Task: estimate the revTPSS result for Re₄FeSi₃ (space group #140).
Answer: net magnetization 0.21 μB/atom

Q: What does DFT-HSE06 give for a (101) slab of SrCoZnP (space group #129) (3.5 Å thick)?
A: The net magnetization is 0.36 μB/atom.

As measured, Fe2CoGe (F-43m) has a saturation moment per atom of 1.25 μB (polycrystal, 5 K, SQUID magnetometry at 5 T).
Q: What does DFT-PBEsol give for inverse Heusler Fe₂CoGe?
A: The net magnetization is 1.25 μB/atom.

Q: What does DFT-HSE06 give for a (101) slab of ordered Hf₀.₈Zr₀.₂Co (space group #123) (9.2 Å thick)?
A: The net magnetization is 0.41 μB/atom.

Task: estimate the DFT-HSE06 result for the (0001) surface of MnIr2Al4 (space group R-3m) (6.7 Å film) (remark: doubtful).
Answer: net magnetization 0.55 μB/atom

Task: estimate the DFT-r2SCAN result for a (100) slab of YFe₂GeP (space group #107) (5.8 Å thick).
Answer: net magnetization 0.97 μB/atom

Q: What does DFT-PBEsol give for L12 Ni₃In?
A: The net magnetization is 0.17 μB/atom.

Q: What does HSE03 give for a (010) slab of Rh₂Ni (space group #59) (9.2 Å thick) (remark: doubtful)?
A: The net magnetization is 1.20 μB/atom.

Q: What does DFT-PBEsol give for a (110) slab of Ti₂CoZn (space group #123) (10.6 Å thick)?
A: The net magnetization is 0.14 μB/atom.

Task: estimate the HISS result for a (110) slab of Hf₅Mn₄Ga (space group #123) (8.9 Å thick).
Answer: net magnetization 1.25 μB/atom

Q: What does DFT-HSE06 give for Fe₃Ir (space group #59)?
A: The net magnetization is 2.43 μB/atom.

Q: What does DFT-HSE06 give for a (010) slab of NaNiO₂ (sodium nickel oxide) (space group #59) (6.8 Å thick) (remark: doubtful: the run may have ended in a false, metastable or unconverged electronic or spin state)?
A: The net magnetization is 0.08 μB/atom.

Q: What does WC give for FePt₃Cu₂ (space group #65)?
A: The net magnetization is 0.65 μB/atom.

Task: estimate the DFT-PBEsol result for a (110) slab of CrTiZrN₃ (space group #107) (6.5 Å thick).
Answer: net magnetization 0.44 μB/atom

Task: estimate the DFT-PBEsol result for a (112̄0) slab of BaOsCoO₆ (space group #149) (7.6 Å thick).
Answer: net magnetization 0.19 μB/atom

Q: What does HISS give for Fe3Co5 (space group I4/mmm)?
A: The net magnetization is 2.38 μB/atom.